HISS run on Ag2CdVTe4 (I-42m), -0.5% uniaxial strain along [001] (remark: doubtful: it relaxed to a cell whose proportions differ from the given one's by over 8%) finished: density of states within about 0.2 eV of the Fermi level = 0.256 states/eV per atom, spin polarisation near the Fermi level = 76.92 %, largest spin moment on one atom = 2.091 μB, energy relative to the unstrained cell = 0.073 meV/atom, uniaxial stress, positive in tension = -0.119 GPa
DFT-r2SCAN run on Ac4Se3STe2 (Cm, monoclinic), +0.5% [010] uniaxial strain finished: volume = 35.6 Å³ per atom
PET-OMat-S (machine-learned potential) run on In2Au4AsBi (I4/mmm) (remark: doubtful: it relaxed to a cell whose proportions differ from the given one's by over 8%) finished: formation energy = -0.03 eV per atom
rMS-RPBEl run on Cu3AsS4 (P-43m, cubic), +2.4% equibiaxial strain in (001) finished: volume = 19.0 Å³ per atom [measured: unstrained Cu3AsS4 (Pmn21): volume 18.27 Å³/atom (diffraction)]
DFT-PBEsol run on InGaAsSb (I2_12_12_1, orthorhombic) finished: volume = 28.3 Å³ per atom
MACE-MPA-0 (machine-learned potential) run on RuRh2Ag (P3m1, trigonal) finished: volume = 14.9 Å³ per atom
DFT-r2SCAN run on LaYCu2Ga2 (P-3m1, trigonal) finished: formation energy = -0.54 eV per atom
DFT-r2SCAN run on rhombohedral LaFeO3, pressurized to 5 GPa finished: density of states within about 0.2 eV of the Fermi level = 0.280 states/eV per atom, spin polarisation near the Fermi level = -24.57 %, largest spin moment on one atom = 3.840 μB [measured: LaFeO3 (orthorhombic perovskite, Pnma) at ambient pressure: ordered moment 4.6 μB (for Fe)]